{"compound": "Li2Ba3V2O7Cl4", "space_group": "C2/m", "method": "DFT-r2SCAN", "volume per atom [Å³ per atom]": 19, "experimental value": "volume 18.55 Å³/atom (293 K, diffraction)"}
{"compound": "TiRh2Si", "space_group": "I4/mmm", "method": "DFT-r2SCAN", "E_f [eV atom⁻¹]": -0.9}
{"compound": "Ba3Ag3In", "space_group": "Cmcm", "method": "DFT-r2SCAN", "elastic constant C11 [GPa]": 45.0, "elastic constant C12 [GPa]": 23.7, "elastic constant C13 [GPa]": 29.6, "elastic constant C22 [GPa]": 46.7, "elastic constant C23 [GPa]": 19.3, "elastic constant C33 [GPa]": 38.6}
{"compound": "copper nickel tin selenide", "space_group": "P1", "method": "DFT-r2SCAN", "E_f [eV atom⁻¹]": -0.3}
{"compound": "AlIr3Y2Si4", "space_group": "P-4m2", "method": "DFT-r2SCAN", "optical reflectivity R at 450 nm [%]": 41, "optical reflectivity R at 550 nm [%]": 46, "optical reflectivity R at 633 nm [%]": 55, "optical reflectivity R at 650 nm [%]": 56}
{"compound": "Zr2PuF11", "space_group": "Ibam", "method": "DFT-r2SCAN", "Zr–F nearest-neighbor distance [angstrom]": 2.04, "Pu–F nearest-neighbor distance [angstrom]": 2.38}
{"compound": "SnMgNaCl6", "space_group": "P-31c", "method": "r2SCAN+rVV10", "magnetic moment at the Sn site [μB]": 0.27, "magnetic moment at the Cl site [μB]": 0.09}
{"compound": "CsAg2VO4", "space_group": "I-42m", "method": "DFT-HSE06", "computed E_g (direct) [eV]": 3.14, "computed energy gap including spin-orbit interaction [eV]": 3.01}
{"compound": "SrPd4Sn2", "space_group": "I4/mcm", "method": "DFT-r2SCAN", "computed E_g [eV]": 0.0}
{"compound": "HgTl2Ge2Cl6", "space_group": "P-1", "method": "r2SCAN+rVV10", "Ge–Cl nearest-neighbor distance [angstrom]": 2.34, "Tl–Cl nearest-neighbor distance [angstrom]": 3.01, "Hg–Ge nearest-neighbor distance [angstrom]": 3.07}
{"compound": "AlPd2Zr3", "space_group": "P4/mmm", "method": "DFT-r2SCAN", "⟨q_Bader⟩(Zr) [e]": 1.13, "⟨q_Bader⟩(Pd) [e]": -1.29, "⟨q_Bader⟩(Al) [e]": -0.81}
{"compound": "Bi2Ga3Ba2", "space_group": "C2/m", "method": "r2SCAN+rVV10", "avg. Im ε_inter for λ from 800 to 2500 nm": 16}
{"compound": "Al2TaHf", "space_group": "P4/mmm", "method": "DFT-r2SCAN", "mean Bader basin volume V_Bader of Hf [Å^3]": 15.7, "mean Bader basin volume V_Bader of Ta [Å^3]": 22.0, "mean Bader basin volume V_Bader of Al [Å^3]": 16.1}
{"compound": "Ir2Zr4N", "space_group": "Fd-3m", "method": "DFT-r2SCAN", "interband ε_2 at 0.5 eV": 46, "interband ε_2 at 0.75 eV": 43, "interband ε_2 at 1 eV": 49, "interband ε_2 at 1.25 eV": 26, "interband ε_2 at 1.5 eV": 20, "interband ε_2 at 2 eV": 19}
{"compound": "RbCuCl2F", "space_group": "I4/mcm", "method": "r2SCAN+U", "critical temperature for antiferromagnetic order [K]": 106, "magnetic ordering temperature in the mean-field approximation [K]": 318, "Curie–Weiss temperature [K]": -312, "magnon energy bandwidth [meV]": 166, "fastest spin-wave speed [km/s]": 91, "slowest magnon speed [km/s]": 25}
{"compound": "Li3Tl3CdI8", "space_group": "R-3m", "method": "r2SCAN+rVV10", "mean Bader basin volume V_Bader of Li [Å^3]": 4.3, "mean Bader basin volume V_Bader of Tl [Å^3]": 33.2, "mean Bader basin volume V_Bader of Cd [Å^3]": 19.0, "mean Bader basin volume V_Bader of I [Å^3]": 48.2}
{"compound": "Hg2YRbF8", "space_group": "C2/m", "method": "DFT-HSE06", "computed E_g [eV]": 4.5}
{"compound": "RhFeHf2", "space_group": "Fm-3m", "method": "DFT-r2SCAN", "plasma energy [eV]": 4.27, "Fermi velocity v_F (rms) [×10⁵ m/s]": 5.04, "product of resistivity and mean free path [×10⁻¹⁶ Ω m²]": 14.2}
{"compound": "TiHfCSe", "space_group": "P-3m1", "method": "DFT-r2SCAN", "density of electronic states at ε_F [per eV per atom]": 0.17}
{"compound": "GdSmLi2F8", "space_group": "I-4", "method": "DFT-r2SCAN", "remark": "4f levels left out", "computed E_g [eV]": 6.6}
{"compound": "GaCr2Te4", "space_group": "Fd-3m", "method": "r2SCAN+rVV10", "bulk modulus K [GPa]": 55}
{"compound": "LiRaH3", "space_group": "Pm-3m", "method": "DFT-r2SCAN", "hydrogen 1s occupation number per atom": 1.6, "band center ε_1s − E_VBM of occupied H states [eV]": -1.54}
{"compound": "Ag2MgGe", "space_group": "P4/mmm", "method": "DFT-HSE06", "computed E_g [eV]": 0.0}
{"compound": "PtRb2S2", "space_group": "Cmc21", "method": "r2SCAN+rVV10 shifted to the HSE06 gap", "long-wavelength refractive index": 2.23, "clamped-ion dielectric permittivity ε(∞)": 4.97, "n at 589 nm": 2.36, "long-wavelength refractive-index anisotropy": 0.453, "birefringence value (Δn) at λ = 589 nm": 0.576, "threshold energy for direct absorption of 1 per micrometer [eV]": 3.04}